Calculated properties

Ga2Na2OSe3 (space group C2, #5) (+0.5% uniaxial deformation along [010]) was studied in PET-OMat-S (machine-learned potential), where its volume per atom equals 23.3 Å^3/atom.
Ce2O2Te (space group P-3m1, #164) was studied in MACE-MPA-0 (machine-learned potential), where its volume per atom equals 21.0 Å^3/atom. Experimentally, Ce2O2Te (I4/mmm) has a volume of 21.38 Å³/atom (diffraction).
Al2ZnLaSi (space group Fmm2, #42) was studied in HSE06, where its volume per atom equals 19.5 Å^3/atom.
Within vdW-DF-cx, Mo2PtWS8 (space group P-6m2, #187) is found to have a volume per atom of 17.8 Å^3/atom.
Within r2SCAN-L, AlKC2O6 (space group R-3, #148) is found to have a volume per atom of 11.4 Å^3/atom.
Within SevenNet-0 (machine-learned potential), ordered Ga0.6In0.4P0.8Sb0.2 (space group Cm, #8) is found to have a volume per atom of 24.5 Å^3/atom.
A15 GaV3 was studied in LDA, where its volume per atom equals 12.8 Å^3/atom.
HgPbO3 (space group R3c) was studied in LDA, where its volume per atom equals 13.8 Å^3/atom.
Within HISS, Al2Pt2LaSc (space group P-3m1, #164) (at a pressure of 8 GPa) is found to have a volume per atom of 18.8 Å^3/atom.
Within r²SCAN, Ni2LaAs2 (space group Fmmm, #69) is found to have a volume per atom of 17.3 Å^3/atom.
ordered In0.5Al0.5As0.5Sb0.5 (space group Pmm2, #25) (at a pressure of 0.5 GPa) was studied in PBEsol, where its volume per atom equals 28.2 Å^3/atom.
CaWS4 (space group I41/a) was studied in PBEsol, where its volume per atom equals 23.3 Å^3/atom.
Within HSE06, ordered Ga0.25Al0.75As0.5P0.25Sb0.25 (space group Pm, #6) is found to have a volume per atom of 23.8 Å^3/atom.
MgSn3Se2Te2 (space group R3m, #160) was studied in PET-OMat-S (machine-learned potential), where its volume per atom equals 29.0 Å^3/atom.
Within SCAN+rVV10, CdS (space group R3m, #160) is found to have a volume per atom of 25.0 Å^3/atom. As measured, CdS (F-43m) has a volume of 24.81 Å³/atom (diffraction).
Ru2ZrSi (space group Fm-3m, #225) (at a pressure of 1.5 GPa) was studied in r²SCAN, where its volume per atom equals 14.7 Å^3/atom.